Computed values

PBE gives Cu6InSn (P4/mmm) ((001) biaxial strain, ε = +1%) an average volume per atom of 14.7 A^3/atom.

SevenNet-0 (machine-learned potential) gives α-cristobalite SiO2 ([001] axis strained uniaxially by -0.5%) a strain-induced change in total energy of 0.051 meV per atom and a uniaxial stress (tension positive) of -0.204 GPa.

PBE+U gives CaFeV3O8 (Cmc21) an average volume per atom of 11.7 A^3/atom.

r2SCAN gives CsCl-type ZnLa (Pm-3m) a C44 of 37.10 GPa, an isotropic Poisson ratio (VRH) of 0.267, a longitudinal sound velocity vl (polycrystalline) of 3.651 km s⁻¹, a polycrystalline shear wave velocity of 2.059 km s⁻¹ and a Debye temperature from elastic constants of 228.8 K.

Stillinger-Weber (force field) predicts that ordered CdSe0.5Te0.5 (P3m1) has a bulk elastic modulus of 47 GPa.

r2SCAN gives Pb3HfZr2Se9 (P3m1) (under 4 GPa pressure) an average volume per atom of 27.9 A^3/atom.

LDA (VWN) gives B2 W0.5Mo0.5 (Pm-3m) ([111] axis strained uniaxially by -3%) a calculated band gap of 0.00 eV.

PBE+D3(BJ) gives antifluorite Mg2Ge (Fm-3m) (on the lattice of Mg2Si) (remark: doubtful: the gap is so narrow that the bands may be crossed or inverted) a calculated band gap of 0.08 eV. In experiments on unstrained Mg2Ge (Fm-3m), the band gap is 0.54 eV (polycrystal).

LAK predicts that ordered Mg0.75Zn0.25O (Cmmm) ([010] axis strained uniaxially by -1.6%) (remark: doubtful) has a directionally averaged hole effective mass (harmonic mean) of 1.387 m0.

PBEsol predicts that PdIn (R-3m) has a crystal density of 10.36 g/cm^3, a nearest-neighbor distance averaged over all atoms of 2.775 Å, a lattice constant a of 3.111 Å, a c lattice constant of 12.70 Å and an average distance from the Pd site to its 6 nearest neighbors of 2.775 Å.

PBE gives ordered Ta0.5Nb0.5N (Fdd2) (remark: doubtful: it includes the strain energy of another functional's geometry) an energy per atom referenced to the Pmm2 atomic arrangement of 0.538 meV per atom.

PBEsol gives IrNbS (Pmn21) (remark: doubtful: it includes the strain energy of another functional's geometry) a formation energy of -0.46 eV/atom.

MEAM (force field) gives FeCoNi2 (Pmm2) ((100) biaxial strain, ε = -2.4%) a strain-induced change in total energy of 12.41 meV per atom and an average in-plane stress (tensile positive) of -7.616 GPa.

PBE predicts that In4Ga3As7 (R3m) (R3m site ordering, fraction of unlike pairs = 29%) has a formation energy of -0.26 eV/atom.

r2SCAN predicts that CoNiCuAl3 (Cmcm) (under 6 GPa pressure) has a calculated band gap of 0.00 eV.

MACE-MPA-0 (machine-learned potential) gives TaSiC2 (P63mc) (remark: without LO-TO splitting) a top zone-centre optical mode of 611 cm^-1.

PBE+D3(BJ) predicts that W3SnS6Se2 (Pm) has a calculated band gap of 0.00 eV.

PBEsol predicts that CuNi (P-6m2) has a formation energy of 0.02 eV/atom.

PBEsol predicts that KCo2Se2 (I4/mmm) has a crystal density of 5.534 g/cm^3, a nearest-neighbor distance averaged over all atoms of 2.514 Å, a lattice constant a of 3.810 Å, a c lattice constant of 13.02 Å and an average distance from the Co site to its 4 nearest neighbors of 2.312 Å. Experimentally, it has a = 3.841, c = 13.802 Å (synchrotron powder diffraction).

LDA gives CuAu-ordered Ga0.5Al0.5As (P-4m2) a calculated band gap of 1.02 eV.

rigid-ion Morse (force field) predicts that Ba2SrSn3O9 (P4/mmm) ((001) biaxial strain, ε = -3%) has a strain-induced change in total energy of 26.32 meV per atom and an average in-plane stress (tensile positive) of -10.78 GPa.

PBE+D3(BJ) predicts that HfCl4 (P2/c) has a calculated band gap of 3.96 eV.

PET-MAD-S 1.6 (machine-learned potential) predicts that TlNbCGe (R3m) has a frequency of the lowest Γ-point optical mode (negative values denote imaginary frequencies) of -41.46 cm^-1.

r2SCAN gives Ga2AlN3 (Immm) ([001] axis strained uniaxially by +1%) a d_max from N to its first coordination shell of 2.136 Å and an average strain perpendicular to the loading direction of -0.194 %.

PBEsol gives AlN (P63/mmc) ([11-20] axis strained uniaxially by +0.75%) a directionally averaged hole effective mass (harmonic mean) of 0.679 m0, a strain-induced change in total energy of 0.770 meV per atom and a uniaxial stress (tension positive) of 3.963 GPa.

LDA gives a 2D sheet of ordered CdSe0.5S0.5 a calculated band gap of 0.23 eV.

PET-MAD-S 1.6 (machine-learned potential) predicts that K2CaZnF6 (P4/mmm) has a bulk elastic modulus of 62 GPa.

PBEsol predicts that PdPtI4 (Pc) has an average volume per atom of 31.3 A^3/atom.

PBEsol gives ordered In0.5Al0.5Sb (P3m1) a bulk elastic modulus of 48 GPa.

PBE gives Sm2Fe12P7 (P-6) an average volume per atom of 12.2 A^3/atom.

LDA predicts that LiCa2LaTi4O12 (I4/mmm) (under 16 GPa pressure) has an effective mass of electrons of 0.51 m0.

PBEsol predicts that SnPbGe2P2As2 (Cm) has a lattice constant a of 7.038 Å, a length of lattice vector b of 3.750 Å, a c lattice constant of 25.94 Å, a crystal density of 6.654 g/cm^3, a nearest-neighbor distance averaged over all atoms of 2.555 Å and a cell angle beta (conventional cell) of 95.12 deg.